Simulation summary

When InGa2AlSb4 in Cm is calculated with r2SCAN+rVV10, the reciprocal of the direction-averaged inverse hole effective mass is 0.088 m₀.
Experiment gives NbSe2 (P-6m2) at ambient pressure a volume of 21.56 Å³/atom (diffraction). We ran GFN1-xTB (tight binding) on 1T-NbSe₂ in P-3m1, trigonal (at 8 GPa) and found that its atomic volume is 15.7 Å³ per atom.
When SrCaI4 in Cmmm is calculated with evGW@r2SCAN, the computed E_gap is 6.89 eV.
When RbPbSbBr₄Cl₂ in C2, monoclinic is calculated with DFT-LDA (remark: doubtful: it relaxed to a cell whose proportions differ from the given one's by over 8%), the average electron effective mass is 0.50 m₀.
When ordered ZnSe₀.₂₅Te₀.₇₅ in Cmmm, orthorhombic is calculated with PET-OMat-S (machine-learned potential), the Hill shear modulus is 26.06 GPa, the VRH-averaged elastic modulus E is 66.78 GPa, the Poisson's ratio from the Hill-averaged bulk and shear moduli is 0.281, the longitudinal acoustic velocity (polycrystalline average) is 3.631 km s⁻¹, the aggregate shear-wave velocity V_S is 2.003 km s⁻¹ and the θ_D^el is 233.3 K.
When InAl₇N₅AsP₂ in Pm, monoclinic (uniaxial strain ∥ [010]: +1%) is calculated with r2SCAN+D3(BJ)+SOC, the elastic strain energy is 0.656 meV atom⁻¹ and the uniaxial stress (+ tensile, − compressive) is 1.669 GPa.
In the lab, unstrained Mn2AlB2 (Cmmm) shows an ordered moment of 0.71 μB (for Mn, 1.6 K, neutron powder diffraction). When Mn2AlB2 MAB phase in Cmmm (+1% uniaxial strain along [100]) is calculated with DFT (PBEsol), the density of electronic states g(E) within roughly 0.2 eV on either side of the Fermi level is 0.538 states/eV per atom, the spin polarization P close to the Fermi level is 20.62 %, the maximum spin magnetic moment on a single atom is 0.355 μ_B, the elastic strain energy is 1.005 meV atom⁻¹ and the uniaxial stress (+ tensile, − compressive) is 3.725 GPa.
When ordered Zr₀.₅Ti₀.₅Ni₂Si₂ in Cmmm, orthorhombic is calculated with r2SCAN meta-GGA, the volumetric mass density is 6.124 g cm⁻³, the average nearest-neighbor distance ⟨d_NN⟩ is 2.364 Å, the lattice parameter a is 5.209 Å, the lattice parameter b is 9.731 Å, the c-axis lattice parameter is 5.202 Å and the average distance from Zr to its 16 nearest neighbors is 2.949 Å.
We ran r2SCAN meta-GGA on ZrPtSe₂Te₂ in Cm, monoclinic and found that its density of electronic states g(E) within roughly 0.4 eV on either side of the Fermi level is 0.202 states/eV per atom.
We ran r2SCAN meta-GGA on hexagonal BaBr₂ (uniaxial strain ∥ [1-100]: +3%) and found that its ε_s is 11.9.
When CuPdZnGa in F-43m, cubic is calculated with r2SCAN meta-GGA, the computed E_gap is 0.00 eV.
In experiments on TiIr3 (Pm-3m), the volume is 14.36 Å³/atom (diffraction). We ran HSE06 hybrid DFT on L12 TiIr3 in Pm-3m and found that its atomic volume is 14.1 Å³ per atom.
We ran r2SCAN meta-GGA on Mg₂SnZn₂Te₅ in Imm2, orthorhombic (remark: without LO-TO splitting) and found that its ω_max(Γ) is 276 1/cm.
When La₂PdCuGe₂ in P-6m2, hexagonal (at 6 GPa) is calculated with rev-vdW-DF2, the atomic volume is 21.5 Å³ per atom.
When Na4LiI5 in R-3m is calculated with MACE-MPA-0 (machine-learned potential), the formation energy per atom is -1.38 eV atom⁻¹.
We ran HSE06 hybrid DFT on Ca₆Cu₂AuBi₃ in Immm, orthorhombic (remark: doubtful: it includes the strain energy of another functional's geometry) and found that its mixing energy relative to Ca₂AuBi and Ca₂CuBi in the Fm-3m structure is -0.731 meV atom⁻¹.